[PET-OMAD-S (machine-learned potential)] cubic RhTi3 (space group Pm-3n): volume per atom = 15.2 Å³ per atom
[MS-PBEl] orthorhombic Pt2Ta (space group Immm): volume per atom = 15.5 Å³ per atom; vs experiment: Pt2Ta (Cmcm): volume = 15.90 Å³/atom (diffraction)
[r²SCAN+SOC] orthorhombic GaMg2Si (space group Amm2), -2.25% axial strain in the [100] direction: volume per atom = 18.9 Å³ per atom
[DFT-PBEsol] orthorhombic GaInCu2Se2S2 (space group Fmm2): volume per atom = 21.0 Å³ per atom
[DFT-PBEsol] wurtzite ZnS (space group P63mc), +1.2% uniaxial strain along [11-20]: total energy per atom referenced to zero strain = 0.598 meV/atom, uniaxial tensile stress (negative in compression) = 1.097 GPa
[DFT-HSE06] Mo3WN2 (space group Pmm2), -1% uniaxial strain along [001]: electronic density of states near the Fermi level (within about 0.2 eV) = 0.280 states/eV per atom, total energy per atom referenced to zero strain = 1.819 meV/atom, uniaxial tensile stress (negative in compression) = -5.368 GPa
[DFT-HSE06] orthorhombic ZnHgCd2STe3 (space group Amm2): ΔH_f = -0.51 eV/atom
[DFT (LDA)] tetragonal SrBaF4 (space group P4/mmm) (remark: doubtful: it includes the strain energy of another functional's geometry): ΔH_f = -4.17 eV/atom
[AM05] Cu2ZnBr4 (space group P-42m), at 3 GPa: volume per atom = 23.0 Å³ per atom
[DFT-HSE06] orthorhombic TlCsSiCl5Br (space group Imm2): calculated direct band gap = 4.217 eV
[HSE12] cubic ZnGaYLa (space group F-43m), in the LaYGaAl lattice: electronic density of states near the Fermi level (within about 0.2 eV) = 0.473 states/eV per atom, Fermi velocity averaged over the Fermi surface = 4.876 10⁵ m/s
[rev-vdW-DF2] rhombohedral Bi2S2Se (space group R3m): ΔH_f = -0.45 eV/atom
[DFT-PBEsol] tetragonal Sn2Cu (space group I4/mcm) (remark: without LO-TO splitting): highest Γ-point phonon frequency = 144 1/cm
[DFT-r2SCAN] tetragonal BiMgBaF (space group P4/nmm), (001) plane strained biaxially by -2%: lowest optical phonon frequency at Γ (imaginary shown as negative) = 60.45 1/cm, ε_∞ (isotropic average) = 7.071, directionally averaged long-wavelength refractive index = 2.659
[DFT-PBEsol] Cs2LiAlCl6 (space group Fm-3m), +2.25% biaxial strain in the (111) plane, other dimensions held: lowest optical phonon frequency at Γ (imaginary shown as negative) = 33.32 1/cm
[PET-OMAD-S+D3(BJ) (machine-learned potential)] orthorhombic Zn2CdSe2Te (space group Cmc21): ΔH_f = -0.47 eV/atom
[DFT-r2SCAN] TiS (space group P-6m2), +1.5% shear strain between [1-100] and [0001]: lowest optical phonon frequency at Γ (imaginary shown as negative) = 319.3 1/cm
[DFT-r2SCAN] triclinic FeInF6 (space group P-1) (remark: doubtful): harmonic mean of the directional hole effective masses = 2.034 m_e
[DFT (LDA)] tetragonal LiKO (space group P4/nmm): calculated band gap = 2.90 eV
[DFT (LDA)] tetragonal Al2VZr (space group P4/mmm), in the TiVAl2 lattice: electronic density of states near the Fermi level (within about 0.2 eV) = 0.605 states/eV per atom, Fermi velocity averaged over the Fermi surface = 4.126 10⁵ m/s
[DFT-PBEsol] Hf3NbN4 (space group Pmm2): resistivity ρ at 300 K = 63.8 uOhm cm
[SevenNet-0 (machine-learned potential)] monoclinic SnAuPd4 (space group C2/m), [001] axis strained by +1.5%, remaining dimensions unchanged: lowest optical phonon frequency at Γ (imaginary shown as negative) = 63.57 1/cm
[rVV10] orthorhombic AsOF (space group Pna21), +1% axial strain in the [001] direction (remark: doubtful: it relaxed to a cell whose proportions differ from the given one's by over 8%): volume per atom = 16.6 Å³ per atom
[DFT-PBEsol] rhombohedral Zn3CdSe3Te (space group R3m) (remark: doubtful): ε_∞ (isotropic average) = 8.162, directionally averaged long-wavelength refractive index = 2.857